DFT results

crystal; symmetry; system; method; remark; result; measured
InGaO3; R-3; (0001) surface, 14.1 Å film; DFT-LDA; -; ionization energy 6.6 eV; -
RbAsF6; R-3; (11-20) surface, 7.6 Å film; LAK; doubtful: it includes the strain energy of another functional's geometry; surface energy 0.2 J/m²; -
PdNiSi₂ (palladium nickel silicide); #26; neutral O interstitial defect (Oᵢ), relative to the pure elements, supercell of 32 atoms; DFT-LDA; doubtful: it includes the strain energy of another functional's geometry; formation energy -1.1 eV; -
wurtzite boron nitride; -; -; GGA-PBEsol; -; theoretical smallest direct gap 8.224 eV; BN (hexagonal (layered), P63/mmc): smallest direct gap 6.42 eV (film, 300 K, photocurrent excitation spectroscopy)
Sn₂GeSe₆; #162; atomically thin sheet, 2L; PBE+D3(BJ); -; ionization energy 5.8 eV; -
TaNbO₅ (tantalum niobium oxide); #6; N-for-O substitution (NO) (next to 2 Ta), 1 out of 20; DFT-LDA; doubtful: it includes the strain energy of another functional's geometry; substitution energy 5.5 eV; -
Rb4MoSe2S2; Cmm2; -; PET-OMat-S (machine-learned potential); -; bulk modulus 11 GPa; -
Si3C; Imm2; (110) surface, 6.5 Å film; DFT-LDA; doubtful; work function 4.7 eV; -
ordered TiTa₀.₅Nb₀.₅Ru₂; #123; neutral antisite Ru on the Ta sublattice (RuTa), 32-atom supercell; GGA-PBE; -; "mean outward shift of the defect site's first shell of neighbours 0.106 Å; largest shift of a host atom 0.168 Å"; -
ordered Zr₀.₅Ti₀.₅O₂; #119; -; GGA-PBEsol; -; volume 13 Å³ per atom; -
ordered Bi₂S₁.₅Se₁.₅; #6; In-for-Bi substitution (InBi) (site 7 of 8), 1 out of 16; rVV10; -; substitution energy 0.2 eV; -
NaBiO₂ (sodium bismuth oxide); #15; (001) facet, film thickness 9.6 Å; GGA-PBE; -; surface energy 0.3 J/m²; -
palladium monotelluride; #84; neutral antisite Te on the Pd sublattice (TePd) (site 2 of 3), 32-atom supercell; GGA-PBEsol; -; density of states within about 0.4 eV of the Fermi level 0.357 states/eV per atom; -
YScSi2O7; C2; -; HSE; -; theoretical band gap 6.8 eV; -
CaMg₂Bi₂ intermetallic; #164; -; PW91; -; volume 31 Å³ per atom; volume 29.76 Å³/atom (diffraction)
titanium(IV) oxide(B); -; (110) facet, film thickness 3.6 Å; r²SCAN; -; theoretical band gap 3.6 eV; TiO2 (TiO2 (B), C2/m): band gap 3.0 eV (n-type)
cadmium(II) selenide; -; thin (110)-oriented layer, roughly 9 Å in thickness, outermost Se sites occupied by Te; GGA-PBEsol; -; ionization energy 5.2 eV; -
CoIrGeSi; #4; (001) facet, film thickness 14.1 Å; optB86b-vdW; -; theoretical band gap 0.0 eV; -
fcc nickel; -; (110) facet, film thickness 9.9 Å; GGA-PBE; -; theoretical band gap 0.0 eV; bulk Ni (Fm-3m): band gap 0 eV (a metal, no gap)
Fe₃Ni₂ intermetallic; #166; (0001) facet, film thickness 12.1 Å; vdW-DF2; -; work function 3.7 eV; -
Os; P63/mmc; Co substituting for Os, 1 in 36; r²SCAN; -; substitution energy 0.7 eV; -
Mo₃CrN₄ (molybdenum chromium nitride); #164; (101̄0) facet, film thickness 12.2 Å; GGA-PBEsol; doubtful; theoretical band gap 0.0 eV; -
TaAl; Cmmm; (010) surface, 19.0 Å film; GGA-PBE; -; work function 4.1 eV; -
HfZr₂Se₆ (hafnium zirconium selenide); #148; atomically thin sheet, 1L; PBE0@PBE; -; theoretical band gap 1.9 eV; -